{"formula": "KAuS", "sg": "Cmcm", "xc": "r2SCAN", "bulk elastic modulus [GPa]": 18}
{"formula": "Ba2TeF2", "sg": "#139", "xc": "r²SCAN+rVV10", "theoretical density [g cm⁻³]": 5.54, "decomposition energy (negative if stable) [meV/atom]": -20, "E_coh [eV atom⁻¹]": 5.14}
{"formula": "Mn3SiN4", "sg": "I-4m2", "xc": "r2SCAN", "largest site-resolved magnetic moment [μB]": 3.06, "saturation magnetisation μ_0M_s [T]": 0.00, "unsigned degree of spin polarisation at EF [%]": 0.0, "min(E_non-FM) − EFM [meV per magnetic atom]": -121}
{"formula": "Mn2NiPd", "sg": "#139", "xc": "r2SCAN", "theoretical density [g cm⁻³]": 8.56, "E_coh [eV atom⁻¹]": 4.17, "electronic DOS g(EF) [per eV per atom]": 0.11}
{"formula": "LiF", "sg": "#194", "xc": "HSE06", "calculated min. direct gap [eV]": 10.40, "theoretical density [g cm⁻³]": 2.56, "lab value": "LiF (Fm-3m): band gap = 13.7 eV (single crystal, direct); LiF (rock-salt, Fm-3m): density = 2.6 g/cm³"}
{"formula": "NaSrFeRhO6", "sg": "R3", "xc": "r²SCAN+U", "net magnetic moment μ [μ_B/atom]": 0.00}
{"formula": "Tl3TaS4", "sg": "#217", "xc": "rev-vdW-DF2", "calculated band gap [eV]": 2.46, "lab value": "band gap = 2.7 eV (optical absorption edge)"}
{"formula": "Li2ReO4", "sg": "Cmce", "xc": "PBEsol", "average volume per atom [Å³ per atom]": 10.2}